Task: estimate the PBE0@PBE result for the (0001) surface of β-Si<sub>3</sub>N<sub>4</sub> (t<sub>film</sub> = 4.4 Å).
Answer: ionization potential 7.14 eV

Q: What does rev-vdW-DF2 give for a neutral Ge-on-Sb antisite (site 1 of 2) in GeSb2Te4 (R3m) (28-atom cell, from the pure elements)?
A: The formation energy is 0.02 eV.

Task: estimate the LDA result for a thin (11-20)-oriented layer of B<sub>2</sub>NP (about 7 Å thick, orientation given in the ordered crystal's axes, with antimony in place of the outermost phosphorus).
Answer: ionization potential 4.67 eV

Task: estimate the PBEsol result for the (100) surface of ordered Mg<sub>0.6</sub>Zn<sub>0.4</sub>O (C2/m, no. 12) (t<sub>film</sub> = 17.3 Å).
Answer: surface energy 2.61 J/m2

Task: estimate the PBEsol result for TiPdPt<sub>2</sub>Si<sub>3</sub>Ge (Pm, no. 6).
Answer: mean distance from Pt to its 10 nearest neighbours 2.695 Å and mean distance from Pd to its 10 nearest neighbours 2.693 Å

Task: estimate the PBE result for Ga<sub>5</sub>AlSb<sub>5</sub>P (Cm, no. 8).
Answer: calculated band gap 0.00 eV

Task: estimate the r2SCAN result for Pd substituting for Ir in Ta2NbIr (Fm-3m) (25% Pd).
Answer: density of states within about 0.4 eV of the Fermi level 0.592 states/eV per atom

Task: estimate the PBEsol result for Ga at the Fe position in FeCoSi<sub>4</sub> (iron cobalt silicide) (R-3m, no. 166) (substituted fraction x = 1/4) (remark: doubtful: it includes the strain energy of another functional's geometry).
Answer: substitution energy 1.51 eV

Q: What does r2SCAN+rVV10 give for the (0001) surface of C40 NbSi2 (P6222) (10.9 Å film)?
A: The density of states within about 0.2 eV of the Fermi level is 0.731 states/eV per atom.

Q: What does PET-OMAD-S (machine-learned potential) give for a neutral C vacancy (site 4 of 5) in Al<sub>4</sub>HfZrC<sub>5</sub> (aluminum hafnium zirconium carbide) (R3m, no. 160) (relative to the pure elements, supercell of 33 atoms)?
A: The formation energy is 0.29 eV.

Task: estimate the LDA (VWN) result for a neutral Mo-on-Hf antisite in ordered Hf<sub>0.5</sub>Zr<sub>0.5</sub>Mo<sub>2</sub> (F-43m, no. 216) (24-atom supercell).
Answer: density of states within about 0.4 eV of the Fermi level 0.698 states/eV per atom

Q: What does PBE+D3(BJ) give for an ultrathin sheet of SrPbBr<sub>2</sub>I<sub>2</sub> (C2/m, no. 12) (2 monolayers)?
A: The ionization potential is 6.61 eV.

Q: What does r2SCAN give for K<sub>2</sub>GeAs<sub>2</sub> (Ibam, no. 72)?
A: The calculated widest gap near the Fermi level is 1.121 eV and the calculated gap between filled and empty levels is 1.121 eV.

As measured, ZrC (Fm-3m) has a volume of 12.98 Å³/atom (298 K, diffraction).
Q: What does PBEsol give for rock-salt ZrC?
A: The volume is 12.7 Å³/atom.

Task: estimate the CHGNet 0.3.0 (machine-learned potential) result for the (10-10) surface of HfFeGe (hafnium iron germanide) (P-62m, no. 189) (t<sub>film</sub> = 5.6 Å).
Answer: surface energy 1.60 J/m2

Experiment gives W (Im-3m) a mean surface energy of 2.9 J/m² (crystal-vapor).
Q: What does revPBE give for the (111) surface of W (Im-3m, no. 229) (t<sub>film</sub> = 5.5 Å) (remark: doubtful: it includes the strain energy of another functional's geometry)?
A: The surface energy is 3.44 J/m2.

Q: What does RPBE give for a neutral Si vacancy (site 2 of 9) in CSi<sub>3</sub> (Pm, no. 6) (carbon-rich, 24 atoms/cell) (remark: doubtful: it includes the strain energy of another functional's geometry)?
A: The formation energy is 0.04 eV.

Task: estimate the PET-OMat-S (machine-learned potential) result for a neutral C interstitial in SnSi5C6 (C2) (36-atom cell, from the pure elements).
Answer: formation energy 4.90 eV

Task: estimate the PBE result for the (101) surface of CoNiSi<sub>4</sub> (cobalt nickel silicide) (P4/mmm, no. 123) (t<sub>film</sub> = 9.2 Å) (remark: doubtful: it includes the strain energy of another functional's geometry).
Answer: surface energy 1.28 J/m2

Q: What does PBEsol give for a neutral Si vacancy in 2H-SiC (48-atom supercell)?
A: The net spin moment of the cell is 2 μB and the largest spin moment on one atom is 0.255 μB.

Q: What does rev-vdW-DF2 give for an ultrathin sheet of 1T-VTe<sub>2</sub> (P-3m1, no. 164) (2 monolayers)?
A: The magnetic moment is 0.23 μB/atom.

In experiments on Zr2Si (I4/mcm), the volume is 19.39 Å³/atom (diffraction).
Task: estimate the MACE-MPA-0 (machine-learned potential) result for Zr2Si (I4/mcm).
Answer: volume 19.3 Å³/atom

Q: What does PBEsol give for the (11-20) surface of Ga3PAsSb (P3m1) (8.1 Å film)?
A: The electron affinity is 4.07 eV.

Experimentally, SrPtGe3 (I4mm) has a = 4.486, c = 10.136 Å (BaNiSn3 type, powder, X-ray Rietveld refinement).
Q: What does PBEsol give for SrPtGe3 (I4mm)?
A: The lattice constant a is 4.482 Å, the lattice constant c is 10.10 Å, the density is 8.200 g/cm³, the mean distance to the nearest neighbour is 2.649 Å and the shortest distance between two atoms is 2.460 Å.